CdZn₃O₄ (No. 38)
functional: MACE-MPA-0 (machine-learned potential)
atomic volume: 13.5 Å³ per atom

ice VIII (H2O) (I41/amd), +5.4% shear strain between [110] and [001]
functional: r2SCAN+D4
calculated min. direct gap: 6.266 eV
measured: unstrained H2O (ice, P63/mmc): optical gap = 7.4 eV (ultraviolet absorption edge)

PbGeAs₂ (No. 160)
functional: revPBE+D3(BJ)
atomic volume: 29.1 Å³ per atom

CaH₂O₂, sheet
functional: DFT (LDA)
valence band maximum below the vacuum level: 4.95 eV

ε-InSe, -1.5% (0001) biaxial strain
functional: PBE+D4
atomic volume: 28.7 Å³ per atom

ScB₃N₄ (No. 25)
functional: PET-OMAD-S (machine-learned potential)
remark: doubtful: it includes the strain energy of another functional's geometry
formation energy from the elements: -0.56 eV atom⁻¹

Cu15Al4 (P4/mmm)
functional: DFT (r2SCAN)
atomic volume: 12.3 Å³ per atom

Ta₂NbN₃ (No. 26), +0.5% (100) biaxial strain
functional: PET-OMat-S (machine-learned potential)
atomic volume: 11.7 Å³ per atom

InGaS₂ (No. 160)
functional: r2SCAN+D3(BJ)-ATM
frequency of the lowest Γ-point optical mode (negative values denote imaginary frequencies): 59.40 1/cm

NiMo (Pm-3m)
functional: DFT (PBE)
calculated density: 9.599 g cm⁻³
avg. NN distance r_NN: 2.590 Å
lattice parameter a: 2.991 Å
average nearest-neighbor distance at the 8-coordinate Mo site: 2.590 Å

OsSb₂ (No. 58), uniaxial [100] strain of +1%
functional: GLLB-SC
m_h* (harmonic average over directions): 0.383 m0

Cs₂Te₃ (No. 36)
functional: GLLB-SC
average electron effective mass: 0.43 m0

SC16 GaAs, -1.5% (111) biaxial strain
functional: DFT (LDA)
E_strained − E_unstrained: 4.461 meV per atom
average in-plane normal stress (+ tensile, − compressive): -2.393 GPa

CoFe (No. 166)
functional: LAK
magnetization M: 2.28 μB/atom
measured: Fe0.5Co0.5 (Pm-3m): saturation moment per atom = 2.42 μB (magnetization)

Fe₃Co₃Ni₂ (No. 47), pressure: 2 GPa
functional: DFT (PBEsol)
longest Fe–X distance (X = first-shell neighbor): 2.506 Å
volume change: -0.910 %

TiPbSe₂Te₂, sheet
functional: DFT (PBEsol)
density of states within about 0.2 eV of the Fermi energy: 0.505 states/eV per atom

ThSbSe (No. 129)
functional: DFT (PBEsol)
remark: doubtful
density of states within about 0.2 eV of the Fermi energy: 0.430 states/eV per atom

MgZnO₂ (No. 166), +0.75% (0001) biaxial strain
functional: DFT (PBE)
m_h* (harmonic average over directions): 1.174 m0
E_strained − E_unstrained: 1.040 meV per atom
average in-plane normal stress (+ tensile, − compressive): 2.471 GPa

Sc₂Mn₂Os₃B₄ (No. 55)
functional: DFT (PBE)
magnetization M: 0.08 μB/atom

K₄Cl₃Br (No. 166)
functional: RPBE+D3
m_h* (harmonic average over directions): 2.295 m0

Sn₂GeSi₃N₈ (No. 5), +0.8% (001) biaxial strain
functional: DFT (PBE)
remark: doubtful
m_h* (harmonic average over directions): 1.855 m0

zinc-blende ZnSe (F-43m), +1.5% biaxial strain in the (001) plane
functional: HSE06@PBE
calculated band gap: 2.25 eV
measured: unstrained ZnSe (F-43m): band gap = 2.7 eV (bulk)

rock-salt MgO
functional: hybrid DFT (HSE06)
calculated band gap: 6.52 eV
measured: band gap = 7.8 eV (magnesia)

312 MAX phase Ti₃C₂Ge, -0.75% (0001) biaxial strain
functional: MACE-MPA-0 (machine-learned potential)
frequency of the lowest Γ-point optical mode (negative values denote imaginary frequencies): 78.90 1/cm